{"compound": "AgTeF6", "space_group": "Fm-3m", "method": "r2SCAN", "cell parameter a [Å]": 8.599, "mass density [g/cc]": 3.650, "average nearest-neighbor distance [Å]": 2.028, "minimum nearest-neighbour distance [Å]": 1.988}
{"compound": "tetragonal MnAu12Ag3", "space_group": "P4/mmm, no. 123", "method": "PBEsol", "cell parameter a [Å]": 4.098, "unit-cell parameter c [Å]": 15.97}
{"compound": "orthorhombic Sc2Si3", "space_group": "Fdd2, no. 43", "method": "r2SCAN", "cell parameter a [Å]": 9.017, "lattice parameter b [Å]": 13.71, "unit-cell parameter c [Å]": 5.339, "mass density [g/cc]": 3.504, "average nearest-neighbor distance [Å]": 2.580, "minimum nearest-neighbour distance [Å]": 2.453}
{"compound": "tetragonal CdZn2STe2", "space_group": "I-4m2, no. 119", "method": "HSE06", "cell parameter a [Å]": 4.270, "unit-cell parameter c [Å]": 18.18, "mass density [g/cc]": 5.316, "average nearest-neighbor distance [Å]": 2.568, "minimum nearest-neighbour distance [Å]": 2.448}
{"compound": "Mn5Si3-type Zr5Si3", "space_group": "P63/mcm", "system": "In substituting for Zr (15-fold site), 1 in 20", "method": "r2SCAN", "cell parameter a [Å]": 7.983, "unit-cell parameter c [Å]": 5.595, "mean distance between the dopant and its 15 nearest neighbours [Å]": 3.277, "relative variation of the volume per atom [%]": 0.005}
{"compound": "rhombohedral Y3ScO6", "space_group": "R-3, no. 148", "system": "vanadium dopant on an Y site, 1 in 12", "method": "HSE06", "cell parameter a [Å]": 9.360, "unit-cell parameter c [Å]": 10.86, "mean distance between the dopant and its 6 nearest neighbours [Å]": 2.122, "relative variation of the volume per atom [%]": -2.036}
{"compound": "PtSSe", "space_group": "P-3m1", "method": "r²SCAN+D3(BJ)", "cell parameter a [Å]": 3.635, "unit-cell parameter c [Å]": 10.41}
{"compound": "Sb6S2Se2Te5", "space_group": "C2/m", "method": "r²SCAN+D3(BJ)", "cell parameter a [Å]": 21.42, "lattice parameter b [Å]": 4.140, "unit-cell parameter c [Å]": 10.49, "conventional unit cell angle β [°]": 104.2}
{"compound": "orthorhombic Co3PdNi4", "space_group": "Pmm2, no. 25", "system": "Au dopant on a Pd site, 1 in 4", "method": "r2SCAN", "cell parameter a [Å]": 2.524, "lattice parameter b [Å]": 3.502, "unit-cell parameter c [Å]": 10.23, "mean distance between the dopant and its 12 nearest neighbours [Å]": 2.625, "relative variation of the volume per atom [%]": 0.724}
{"compound": "tetragonal TiZnIn2", "space_group": "P4/mmm, no. 123", "system": "Mn dopant on a Ti site, 12.5% Mn", "method": "r2SCAN", "cell parameter a [Å]": 4.251, "unit-cell parameter c [Å]": 4.121, "mean distance between the dopant and its 12 nearest neighbours [Å]": 2.969, "relative variation of the volume per atom [%]": 0.428}
{"compound": "orthorhombic Zn3WN4", "space_group": "Pmn21, no. 31", "method": "r2SCAN", "cell parameter a [Å]": 6.514, "lattice parameter b [Å]": 5.635, "unit-cell parameter c [Å]": 5.308, "lab value": "a = 6.56, b = 5.681, c = 5.324 Å (synchrotron powder XRD, on the paper's own axes)"}
{"compound": "monoclinic germylpotassium", "space_group": "P21/m, no. 11", "method": "HSE06", "cell parameter a [Å]": 4.828, "lattice parameter b [Å]": 5.453, "unit-cell parameter c [Å]": 7.001, "mass density [g/cc]": 2.197, "average nearest-neighbor distance [Å]": 1.860, "conventional unit cell angle β [°]": 109.7}
{"compound": "tetragonal Zr2TaRh", "space_group": "P4/mmm, no. 123", "method": "r2SCAN", "cell parameter a [Å]": 3.297, "unit-cell parameter c [Å]": 6.972}
{"compound": "cubic YCu4In", "space_group": "F-43m, no. 216", "method": "r2SCAN", "cell parameter a [Å]": 7.180}
{"compound": "cubic WZn6", "space_group": "Fm-3m, no. 225", "system": "Mo dopant on a W site, 1 in 4", "method": "r2SCAN", "cell parameter a [Å]": 7.617, "mean distance between the dopant and its 12 nearest neighbours [Å]": 2.691, "relative variation of the volume per atom [%]": 0.049}
{"compound": "monoclinic silver(I) carbonate", "system": "Mg dopant on an Ag site, 1 in 12", "method": "r2SCAN", "cell parameter a [Å]": 3.189, "lattice parameter b [Å]": 9.744, "unit-cell parameter c [Å]": 4.881, "mean distance between the dopant and its 3 nearest neighbours [Å]": 1.983, "relative variation of the volume per atom [%]": 0.622}
{"compound": "TiMoAl4", "system": "(001)-oriented film, about 12 Å thick ({001} on the underlying tetragonal axes)", "method": "PBEsol", "cell parameter a [Å]": 3.781, "lattice parameter b [Å]": 3.989, "average nearest-neighbor distance [Å]": 2.658, "height difference Δz between the highest and lowest atoms [Å]": 10.32}
{"compound": "tetragonal MoCoNi2Si5", "space_group": "I-4m2, no. 119", "system": "Ti dopant on a Mo site, 1 in 5", "method": "r2SCAN", "cell parameter a [Å]": 3.774, "unit-cell parameter c [Å]": 16.81, "mean distance between the dopant and its 10 nearest neighbours [Å]": 2.603, "relative variation of the volume per atom [%]": 0.023}
{"compound": "Hf3Te2", "space_group": "I4/mmm", "system": "Re substituting for Hf (10-fold site), 1 in 15", "method": "r²SCAN+rVV10", "cell parameter a [Å]": 3.665, "unit-cell parameter c [Å]": 18.14, "mean distance between the dopant and its 10 nearest neighbours [Å]": 2.982, "relative variation of the volume per atom [%]": -1.582}
{"compound": "tetragonal CaCoMnGe2", "space_group": "I-4m2, no. 119", "method": "PBEsol", "cell parameter a [Å]": 3.926, "unit-cell parameter c [Å]": 10.50}
{"compound": "tetragonal InAl6P7", "space_group": "I-4m2, no. 119", "system": "C dopant on a P site (site 1 of 4), 1 in 14", "method": "r2SCAN", "cell parameter a [Å]": 3.863, "unit-cell parameter c [Å]": 38.35, "mean distance between the dopant and its 4 nearest neighbours [Å]": 2.007, "relative variation of the volume per atom [%]": -3.693}
{"compound": "C11b Cr2Al", "space_group": "I4/mmm", "system": "Au substituting for Cr, 1 in 18", "method": "r2SCAN", "cell parameter a [Å]": 2.928, "unit-cell parameter c [Å]": 8.782, "mean distance between the dopant and its 4 nearest neighbours [Å]": 2.533, "relative variation of the volume per atom [%]": 1.633}
{"compound": "Cd2Mn3O8", "space_group": "C2/m", "system": "S substituting for O (site 1 of 3), 1 in 16", "method": "r2SCAN", "remark": "not the ground state", "cell parameter a [Å]": 10.72, "lattice parameter b [Å]": 5.850, "unit-cell parameter c [Å]": 5.020, "mean distance between the dopant and its 3 nearest neighbours [Å]": 2.295, "relative variation of the volume per atom [%]": 3.580}
{"compound": "trigonal YPtNi", "space_group": "P31m, no. 157", "system": "Pd dopant on a Ni site (next to 6 Pt and 3 Y), 1 in 9", "method": "PBEsol", "cell parameter a [Å]": 6.791, "unit-cell parameter c [Å]": 3.896, "mean distance between the dopant and its 9 nearest neighbours [Å]": 2.683, "relative variation of the volume per atom [%]": 1.526}